Calculated properties

## Sc2InAl [P4/mmm]
vdW-DF-cx results
average volume per atom: 20.6 Å^3/atom

## MgIrRhAl [F-43m]
DFT (PBEsol) results
average volume per atom: 13.8 Å^3/atom

## BaAg2S2 [I4/mmm]
r2SCAN meta-GGA results
average volume per atom: 22.9 Å^3/atom
measured: BaAg2S2 (P-3m1): volume = 23.97 Å³/atom (diffraction)

## Al [P6/mmm]
GAM results
average volume per atom: 15.7 Å^3/atom
measured: Al (Fm-3m): volume = 16.60 Å³/atom (diffraction)

## Ca2MgSe3 [P-3m1]
DFT (PBEsol) results
average volume per atom: 23.5 Å^3/atom

## Zr4PdAg3 [P4/mmm]
MACE-MPA-0 (machine-learned potential) results
average volume per atom: 19.7 Å^3/atom

## CuAu-ordered AlGaN2
DFT-LDA results
average volume per atom: 10.7 Å^3/atom

## CuGeBi [F-43m]
HSE06 hybrid DFT results
average volume per atom: 21.9 Å^3/atom

## GeO2 [Fddd]
DFT-LDA results
average volume per atom: 10.2 Å^3/atom
measured: GeO2 (P42/mnm): volume = 9.23 Å³/atom (diffraction)

## Y4Hf3ZrSb4 [C2/m]
r2SCAN+rVV10 results
average volume per atom: 24.8 Å^3/atom

## PtS2Cl2 [C2/m], +1.6% uniaxial strain along [010]
HSE06+D3 results
average volume per atom: 21.3 Å^3/atom

## trigonal BaSi2 [P-3m1]
MACE-MPA-0 (machine-learned potential) results
average volume per atom: 25.7 Å^3/atom
measured: volume = 25.20 Å³/atom (diffraction)